formula, symmetry, system, experimental value, method, remark, result
Al3NP2, C222, -, -, r2SCAN, -, lattice constant a 5.095 Å; lattice constant b 15.20 Å; lattice constant c 5.111 Å; density 2.634 g/cm³; mean distance to the nearest neighbour 2.098 Å
BClBrI, P21/m, at 2 GPa, -, r2SCAN+D3(BJ), without LO-TO splitting, top optical phonon 884 cm⁻¹
Heusler ScCu2In, Fm-3m, -, volume = 16.09 Å³/atom (diffraction), HSE06, -, volume 16.4 Å³ per atom
In2TlRbCl4, P2/m, (010) in-plane biaxial strain of +2.4%, -, r2SCAN, without LO-TO splitting, top optical phonon 148 cm⁻¹
SnAlRe, P4/nmm, -, -, r2SCAN, doubtful: the gap is so narrow that the bands may be inverted, mean electron mass 0.49 electron masses
SnLi2GeSe3S, Cm, -, -, optB86b-vdW, -, computed smallest direct gap 1.661 eV
Zr3Te, Pm-3n, -, -, LDA, doubtful: it includes the strain energy of another functional's geometry, energy of formation -0.43 eV per atom
AlB4N5, R3m, "biaxially strained by +1% in the (0001) plane, cell otherwise fixed", -, GFN1-xTB (tight binding), -, computed band gap 1.20 eV
Ba2Sr2Zn4Si3Ge, I4mm, -, -, PET-OMAD-S (machine-learned potential), -, elastic constant C44 25.35 GPa; Poisson's ratio (Hill average) 0.236; longitudinal speed of sound in a polycrystal 3.774 km/s; transverse speed of sound in a polycrystal 2.219 km/s; elastic Debye temperature 255.1 K
Re4S4Te3Se, R3m, "biaxially strained by +1% in the (0001) plane, cell otherwise fixed", -, PET-OMat-S (machine-learned potential), without LO-TO splitting, top optical phonon 435 cm⁻¹
Mo (molybdenum), -, (111) in-plane biaxial strain of +0.8%, "unstrained Mo (Im-3m): a = 3.147 Å (powder, 298 K, X-ray diffraction); unstrained Mo (bc cubic, Im-3m): density = 10.2 g/cm³ (293 K)", r2SCAN, -, lattice constant a 3.159 Å; density 10.11 g/cm³; mean distance to the nearest neighbour 2.708 Å; shortest distance from Mo to its first shell of neighbours 2.708 Å; longest distance from Mo to its first shell of neighbours 2.745 Å; strain normal to the (111) plane -0.715 %
CaOsRuO6, P312, -, -, PBEsol, doubtful, bulk modulus 104 GPa